According to r2SCAN, trigonal Ti₂ZrN₃(101̄0) surface in No. 164 (film 8.0 angstroms in thickness) has a work function of 4.02 eV.
At the r2SCAN level, a sheet of PdPtTeSeS2 (remark: doubtful) shows an ionization energy of 5.14 eV.
At the PBEsol level, tetragonal ordered Hf₀.₅Ti₀.₅O₂ in No. 109 shows a volume of 11.5 Å³ per atom.
According to LAK, monoclinic SnPbSr₂O₆ in No. 12 (remark: doubtful: it includes the strain energy of another functional's geometry) has a formation energy of -2.25 eV per atom.
At the LDA level, a neutral missing Al atom in monoclinic Al₂Mg₃N₄ in No. 15 (36-site supercell) shows a net spin moment of the cell of 2.986 μB and a largest spin moment on one atom of 0.454 μB.
At the WC level, monoclinic ordered Ga₀.₇₅Al₀.₂₅N(010) surface in No. 8 (film 4.8 angstroms in thickness) (remark: doubtful: it includes the strain energy of another functional's geometry) shows a surface energy of 2.14 J/m².
According to SCAN, monoclinic SnHfZrPb₃O₉ in No. 6 has a hole mass (harmonic mean over directions) of 0.793 m_e.
According to PBE, the (100) surface of YRu2Si2 in I4/mmm (8.3 Å film) has a work function of 4.40 eV.
At the MACE-MPA-0 (machine-learned potential) level, monoclinic BPS₂O₂ in No. 5 shows a highest zone-centre vibration of the computed cell of 881.2 cm⁻¹.
According to PET-OMat-S (machine-learned potential), trigonal ZnHgCdS₃ in No. 156 has a formation energy of -0.50 eV per atom.
According to PBE+D3(BJ), the (100) surface of CuIn2PS2 in I-4m2 (6.0 Å film) (remark: doubtful) has a work function of 4.40 eV.
According to PBEsol, a neutral missing Ga atom (site 2 of 2) in rhombohedral ordered In₀.₂₅Ga₀.₅Al₀.₂₅Sb in No. 160 (32-site supercell) has a calculated gap between filled and empty levels of 0.000 eV.
According to SevenNet-0 (machine-learned potential), SnSi3 in P3m1 has a volume of 23.6 Å³ per atom.
At the PBEsol level, a neutral Cu-on-Cr antisite defect in rhombohedral CuCrS₂ (copper chromium disulfide) in No. 160 (28-atom cell, μ_i = μ_i(pure element)) shows a formation energy of 1.34 eV.
At the PBEsol level, alpha-cristobalite germanium(IV) oxide(001) surface (film 7.2 angstroms in thickness) shows a surface energy of 1.54 J/m².
At the r2SCAN level, a neutral missing Li atom in rhombohedral ordered LiCl₀.₅Br₀.₅ in No. 166 (28-site supercell) (remark: doubtful: the moment doesn't fit the electron count, so bands are partly filled on this k-mesh) shows a calculated widest gap near the Fermi level of 5.911 eV and a calculated gap between filled and empty levels of 0.000 eV.
According to PBEsol, a neutral missing Al atom in hexagonal AlInO₃ in No. 194 (30-atom cell, μ_i = μ_i(pure element)) has a formation energy of 12.02 eV.
At the MACE-MPA-0 (machine-learned potential) level, a Si-for-Al substitution (next to 1 N) in trigonal Al₃GaN₃P in No. 156 (1 of 12 replaced) shows a substitution energy of 0.74 eV.
At the PBE level, Hf substituting for Ti in a sheet of TiSe2 (25% Hf) shows a work function of 5.35 eV.
At the r2SCAN level, a neutral Cs vacancy in cubic perovskite CsCdF3 in Pm-3m (40-atom cell, from the pure elements) (remark: doubtful: it includes the strain energy of another functional's geometry) shows a formation energy of 6.75 eV.
At the PET-OMat-S (machine-learned potential) level, a Bi-for-Ta substitution in trigonal MoTaS₃Te in No. 156 (1 of 4 replaced) (remark: doubtful: it includes the strain energy of another functional's geometry) shows a substitution energy of 4.69 eV.
According to r2SCAN, cubic Cr (elemental chromium) in No. 229 has a volume of 11.2 Å³ per atom. Experimentally, it has a volume of 11.99 Å³/atom (diffraction).
At the PBE level, tetragonal Nb₂TaC₃(001) surface in No. 139 (film 13.4 angstroms in thickness) (remark: doubtful: it includes the strain energy of another functional's geometry) shows a surface energy of 1.41 J/m².
According to LDA, an O-for-N substitution (site 4 of 4) in rhombohedral AlIn₅N₆ in No. 146 (with 8.33% oxygen) has a calculated gap between filled and empty levels of 0.000 eV.